Simulation summary

## ordered Si0.5Sn0.25Ge0.25 (P-4m2)
DFT (LDA) results
C33: 117.8 GPa
C44: 57.09 GPa
ν_VRH: 0.232
Vickers hardness HV from an empirical formula: 7.007 GPa
isotropic aggregate VP: 5.547 km/s
polycrystalline transverse sound velocity: 3.277 km/s

## In4Al2B2Sb3As5 (Pm)
PET-OMAD-S+D3(BJ) (machine-learned potential) results
K0: 66 GPa

## NaAgO (I4/mmm)
vdW-DF-cx results
calculated band gap: 1.32 eV

## Cd4P6ICl (C2), (010)-plane biaxial strain: +1.6%
DFT-r2SCAN results
cell volume per atom: 23.9 Å^3/atom

## Fe3GaC (Pm-3m), no spin
DFT-PBEsol results
cell volume per atom: 10.1 Å^3/atom

## Cs4BiTaBr12 (P-3m1)
HSEsol results
calculated band gap: 1.82 eV

## YFe6GaGe5 (P6mm)
DFT-PBE results
largest on-site spin moment: 1.820 μ_B

## ordered In0.5Ga0.5N (P3m1)
PBE0@PBE results
calculated band gap: 1.96 eV
measured: In0.5Ga0.5N (alloy, wurtzite, P63mc): band gap = 1.75 eV (film, 295 K, optical absorption)